At the DFT-PBE level, VZrHfSe$_6$ (P3m1, trigonal) shows a magnetic moment of 0.21 μB/atom. At the DFT (r2SCAN) level, Pd$_2$Co$_3$Fe$_5$ (P4/mmm, tetragonal) shows a magnetic moment of 2.06 μB/atom. According to HSEsol, NbZr$_4$CrN$_6$ (P$\bar{3}$m1, trigonal) has a magnetic moment of 0.19 μB/atom. When BaRuO3 (Pm-3m) is measured, the saturation moment per atom is 0.16 μB (3C cubic perovskite). At the DFT-PBEsol level, cubic perovskite BaRuO3 (Pm-3m) shows a magnetic moment of 0.29 μB/atom. At the DFT-PBEsol level, CoMgO$_2$ (P3m1, trigonal) shows a magnetic moment of 0.74 μB/atom. According to TPSS, Pb2TiTaO6 (P4/mmm) (+1% uniaxial strain along [100]) (remark: doubtful) has a magnetic moment of 0.07 μB/atom. According to PBE+U, Hg$_2$MnNaF$_7$ (Imma, orthorhombic) has a magnetic moment of 0.00 μB/atom. According to revPBE, PtCo$_3$SiGe (Pm, monoclinic) has a magnetic moment of 0.34 μB/atom. At the DFT (LDA) level, WVS2Se2 (P3m1) (+3% biaxial strain in the (0001) plane) shows a magnetic moment of 0.10 μB/atom. According to DFT-PBEsol, a 2D sheet of VAlTe$_4$ (biaxial in-plane strain ε = +0.8%) has a magnetic moment of 0.16 μB/atom. At the DFT-PBEsol level, monoclinic double perovskite barium neodymium niobate (C2/m, monoclinic) shows a magnetic moment of 0.30 μB/atom. At the DFT (LDA) level, CrAgCs$_2$Cl$_6$ (P$\bar{3}$m1, trigonal) (+2% [11$\bar{2}$0] uniaxial strain, lateral dimensions fixed) shows a magnetic moment of 0.30 μB/atom. At the DFT (r2SCAN) level, PdPtFe$_2$ (Pmm2, orthorhombic) (in the Fe$_2$PtNi lattice) shows a magnetic moment of 1.62 μB/atom. According to DFT (r2SCAN), Mo4AlS8 (F-43m) (remark: doubtful: the smearing may have much effect on the result) has a magnetic moment of 0.00 μB/atom. According to hybrid DFT (HSE06), TiBi$_2$SrO$_6$ (P4/mmm, tetragonal) has a magnetic moment of 0.22 μB/atom. According to DFT-PBEsol, Co$_4$WNb (F$\bar{4}$3m, cubic) (-2.25% uniaxial strain parallel to [110]) has a magnetic moment of 0.10 μB/atom. At the hybrid DFT (HSE06) level, H$_2$FeSeO$_5$ (C2/c, monoclinic) shows a magnetic moment of 0.44 μB/atom. According to hybrid DFT (HSE06), vanadium(IV) selenide (P$\bar{3}$m1, trigonal) (remark: not the ground state; doubtful) has a magnetic moment of 0.37 μB/atom. According to DFT-PBEsol, Ni$_6$FeOs (C2/m, monoclinic) (+3% (001) biaxial strain) has a magnetic moment of 0.59 μB/atom. According to vdW-DF-C09, MnSTe (P$\bar{6}$m2, hexagonal) has a magnetic moment of 0.40 μB/atom. At the DFT-PBEsol level, NiPd$_3$FeMn$_3$ (Imm2, orthorhombic) (+1.5% uniaxial strain parallel to [100]) (remark: not the ground state) shows a magnetic moment of 2.03 μB/atom. According to DFT-PBE, manganese monotelluride (Fm$\bar{3}$m, cubic) (+1.5% biaxial strain in (111), no Poisson relaxation) (remark: not the ground state) has a magnetic moment of 2.17 μB/atom. At the SCAN level, ZnAgMn$_6$N$_2$ (P4/mmm, tetragonal) shows a magnetic moment of 1.84 μB/atom. At the DFT-PBE level, HfMnO$_3$ (R3c, rhombohedral) (-0.75% (0001) biaxial strain) shows a magnetic moment of 0.00 μB/atom. At the DFT (r2SCAN) level, CrMgK$_2$F$_6$ (I4/mmm, tetragonal) (at a pressure of 2.5 GPa) shows a magnetic moment of 0.40 μB/atom. According to DFT-PBEsol, Bi$_2$Mn$_2$Ba (I4/mmm, tetragonal) (remark: not the ground state) has a magnetic moment of 1.56 μB/atom. At the PBE+U level, VMn$_2$P$_2$O$_9$ (I4cm, tetragonal) shows a magnetic moment of 0.00 μB/atom. Experimentally, unstrained ScFe2 (P63/mmc) has a net moment of 0.967 μB/atom (at 4.2 K, by magnetometry). At the DFT (LDA) level, C14 ScFe2 (P63/mmc) (-3% biaxial strain in the (10-10) plane) shows a magnetic moment of 0.83 μB/atom. According to DFT-PBEsol, VMnMg$_2$O$_6$ (P4/mmm, tetragonal) has a magnetic moment of 0.27 μB/atom. At the DFT (r2SCAN) level, VRhBa$_2$O$_6$ (Fm$\bar{3}$m, cubic) shows a magnetic moment of 0.00 μB/atom. At the DFT (r2SCAN) level, V$_3$In$_3$As$_8$ (Pm, monoclinic) (remark: doubtful) shows a magnetic moment of 0.05 μB/atom. At the PBE+U level, Sn$_2$Ni$_9$Eu (P4/mbm, tetragonal) shows a magnetic moment of 0.49 μB/atom.